DFT results

Crystal & Space group & expt. & Theory & Theoretical VBM–CBM gap [eV] \\
\hline
FeNbO4 & P-421m & FeNbO4 (phase not stated): band gap = 2.05 eV (indirect, photoelectrolysis quantum efficiency) & r2SCANh & 3.08 \\
HgS & C2/c & HgS (α (trigonal)): band gap = 2.0 eV & HSE & 2.34 \\
MgTi2O5 & Cmc21 & MgTi2O5 (alloy, Cmcm): band gap = 3.4 eV & HSE & 4.49 \\
PdPt9Sb2Se6 & P1 & - & r²SCAN & 0.00 \\
GaPHI & P3m1 & - & HSE06+D3 & 1.48 \\
ZnBe2Te3 & P63mc & - & HSE & 2.73 \\
RbAsCl6 & F-43m & - & HSE & 1.85 \\
BaMgI4 & Pnma & - & r2SCAN+rVV10 & 3.92 \\
Ca2V2O7 & P21/c & Ca2V2O7 (P-1): band gap = 2.67 eV (powder, UV-visible absorption edge) & r2SCAN+U & 3.83 \\
Mn2TiO6 & P42/mnm & - & r2SCAN+U & 0.91 \\
zircon-type ScPO4 & I41/amd & optical gap = 7.5 eV (powder, exciton peak in VUV luminescence excitation spectrum) & DD-r2SCANH & 8.26 \\
(CF4)(NOF3) & R3m & - & HSE & 8.09 \\
delafossite LaCuO2 & R-3m & - & DD-r2SCANH with spin-orbit coupling & 4.49 \\
KGaAl2SnP4 & P63mc & - & HSE & 1.54 \\
PtS2 & R-3m & PtS2 (P-3m1): band gap = 0.95 eV (layer-type structure) & DD-r2SCANH with spin-orbit coupling & 1.72 \\
ZnAlON & I41md & - & r2SCANh & 3.25 \\